DFT results

According to GGA-PBEsol, Ca4As2BrI (R-3m) has a θD from the mean sound velocity of 255.5 K.
At the rev-vdW-DF2 level, As₂S₃ (P2₁/m, monoclinic) (fixed Sb₂S₃ cell) (remark: doubtful) shows a strong-absorption edge at α = 10 × 10⁴ cm⁻¹ of 1.126 eV.
At the HSE06 hybrid DFT level, TiGeO₄ (I-4, tetragonal) ((001) biaxial strain, ε = -0.75%) shows an electron band mass of 2.16 mₑ.
According to PET-MAD-S 1.6+D3(BJ) (machine-learned potential), ordered Ga₀.₁₂₅Al₀.₈₇₅P₀.₂₅As₀.₇₅ (Pm, monoclinic) has a volume of 22.0 Å³ per atom.
At the DFT-LDA level, Sc₅Ag₄Al (P4/mmm, tetragonal) ((100) biaxial strain, ε = -0.75%) shows a volume of 18.5 Å³ per atom.
According to r²SCAN+D3(BJ), IF₅ (Cmc2₁, orthorhombic) (under 1 GPa pressure) has a volume of 14.8 Å³ per atom. Measurements on IF5 (C2/c) at ambient pressure find a volume of 15.91 Å³/atom (diffraction).
At the HSE06 hybrid DFT level, YHfZr₆Cu₄ (I4mm, tetragonal) shows a volume of 20.0 Å³ per atom.
According to PBE0, LaAg₂InO₂Se₂ (P4mm, tetragonal) has a calculated band-gap energy of 0.68 eV.
According to r²SCAN+rVV10, CrN (I4/mmm) (+2% biaxial strain in the (110) plane) has a density of electronic states g(E) within roughly 0.4 eV on either side of the Fermi level of 0.133 states/eV per atom and a maximum spin magnetic moment on a single atom of 2.695 μB. As measured, unstrained CrN (orthorhombic antiferromagnetic, Pnma) has an ordered moment of 2.36 μB (for Cr, neutron diffraction).
At the B1WC level, Ca₄AsSe₂Cl (I4/mmm, tetragonal) shows a calculated band-gap energy of 2.27 eV.
At the evGW0@r²SCAN level, HfSiO4 (F-43m) shows a calculated band-gap energy of 7.43 eV. In the lab, HfSiO4 (amorphous) shows a band gap of 6.0 eV.
According to SevenNet-l3i5 (machine-learned potential), MgCdZnSe₂S (P1, triclinic) (P1 configuration, 56% heteroatomic pairs) has a shear modulus (VRH average) of 16.74 GPa, a Young's modulus (Voigt–Reuss–Hill average) of 45.21 GPa, a frequency of the highest optical mode at Γ in the computed cell of 319.2 cm^-1, a relative energy vs. C2 ordering of -0.097 meV/atom, a Poisson's ratio νH in the Hill approximation of 0.351 and a speed of sound (longitudinal, polycrystalline) of 4.134 km/s.
According to r2SCAN meta-GGA, ordered RbSr₀.₅Ca₀.₅As₀.₅P₀.₅ (Pm, monoclinic) (+1.5% uniaxial deformation along [100]) has a calculated band-gap energy of 1.63 eV.
According to PET-MAD-S 1.6 (machine-learned potential), MgHg₂Be₂Te₅ (R3m, rhombohedral) (under 4 GPa pressure) has a volume of 27.5 Å³ per atom.
At the LAK level, Rb₂InBiBr₆ (Fm-3m, cubic) shows a strong-absorption edge at α = 10 × 10⁴ cm⁻¹ of 1.995 eV, a reflectivity at 589 nm of 23.98 %, an index of refraction at 589 nm of 2.755, an absorption index k at 589 nm of 0.631, an index of refraction at 193 nm of 1.520 and an absorption index k at 193 nm of 0.571.
According to r2SCAN meta-GGA, HfFe₂Ge (Fm-3m, cubic) has a stiffness matrix element C44 of 123.2 GPa, a Poisson's ratio νH in the Hill approximation of 0.257, a speed of sound (longitudinal, polycrystalline) of 5.798 km/s, a transverse elastic wave velocity in the polycrystal of 3.314 km/s and a θD from the mean sound velocity of 466.2 K.
According to SG4, Ag8In3Sb (R3m) (remark: doubtful: the k-mesh, or the interpolation on it, may be too coarse) has a density of electronic states g(E) within roughly 0.4 eV on either side of the Fermi level of 0.271 states/eV per atom.
According to EAM (force field), Ag₅Au₃ (P2/m, monoclinic) has a volume of 16.9 Å³ per atom.
According to r2SCAN meta-GGA, In₂GaBN₄ (I-42m, tetragonal) has a compression modulus of 191 GPa.
At the rVV10 level, C₁₀H₁₀F₆IN₂P (C2/m, monoclinic) ((100) biaxial strain, ε = -1.5%) shows a volume of 11.6 Å³ per atom. Measurements on unstrained C10H10F6IN2P (C2/m) find a volume of 12.43 Å³/atom (170 K, diffraction).
At the AM05 level, Ni3C (Pnma) shows a density of electronic states g(E) within roughly 0.4 eV on either side of the Fermi level of 0.690 states/eV per atom.
At the r2SCAN meta-GGA level, Hf3TiNi6 (Amm2) shows a volume of 14.1 Å³ per atom.
According to PET-MAD-S 1.6+D3(BJ) (machine-learned potential), C₆FI₂N₃O₆ (C2, monoclinic) (-2% uniaxial deformation along [001]) has a volume of 16.2 Å³ per atom.
According to GGA-PBEsol, Ti₂WAl₂ (C2/m, monoclinic) has a density of electronic states g(E) within roughly 0.2 eV on either side of the Fermi level of 0.697 states/eV per atom, a shear modulus (VRH average) of 72.53 GPa, a Young's modulus (Voigt–Reuss–Hill average) of 186.4 GPa, a Poisson's ratio νH in the Hill approximation of 0.285, a speed of sound (longitudinal, polycrystalline) of 5.840 km/s and a transverse elastic wave velocity in the polycrystal of 3.204 km/s.
At the GGA-PBEsol level, Sn₇Se₅Te₂ (R-3m, rhombohedral) ([0001], [1-100] shear strain component = +2.25%) shows a calculated band-gap energy of 0.00 eV.
At the GGA-PBEsol level, Mo₄Al₂CN (P-31m, trigonal) shows a calculated band-gap energy of 0.00 eV.
According to r2SCAN meta-GGA, Cu4NiAl5 (P4/mmm) has a volume of 12.6 Å³ per atom.
At the mBEEF level, NbTi₂O₆ (P-31m, trigonal) shows a volume of 10.6 Å³ per atom.
According to GGA-PBEsol, Ta₄VTi₅ (P4/mmm, tetragonal) has a density of electronic states g(E) within roughly 0.2 eV on either side of the Fermi level of 1.897 states/eV per atom, a shear modulus (VRH average) of 24.08 GPa, a Young's modulus (Voigt–Reuss–Hill average) of 68.71 GPa, a stiffness matrix element C11 of 178.2 GPa, a stiffness matrix element C12 of 148.4 GPa and a stiffness matrix element C13 of 143.7 GPa.
At the GGA-PBEsol level, ScBiS₃ (R3c, rhombohedral) ((0001) biaxial strain, ε = -1%) (remark: doubtful: two programs disagree under PBEsol) shows a hole effective mass mh* harmonically averaged over directions of 0.923 mₑ.
According to GGA-PBEsol, Ta₄Pd₃Au (Pm, monoclinic) ((100) biaxial strain, ε = -0.5%) has a volume of 16.4 Å³ per atom.
At the DFT-LDA level, hexagonal La₂O₂S ((0001) biaxial strain, ε = +4.5%) shows a minimum optical phonon frequency ω_min at the Γ point (imaginary modes negative) of 105.5 cm^-1.